1. β-SnS [Cmcm]: r2SCAN+rVV10 gap slope with pressure -124 meV/GPa, calculated gap slope with log volume 4.45 eV, calculated least direct gap slope with log volume 3.13 eV, hydrostatic bulk modulus 36.0 GPa; vs experimental value: SnS (Pnma): bulk modulus = 36.6 GPa (synchrotron powder XRD under pressure)
2. tetragonal BaAu$_2$Te$_2$ [I4$_1$/amd]: r2SCAN+rVV10 gap slope with pressure -123 meV/GPa, calculated gap slope with log volume 3.30 eV, calculated least direct gap slope with log volume 3.30 eV, hydrostatic bulk modulus 26.8 GPa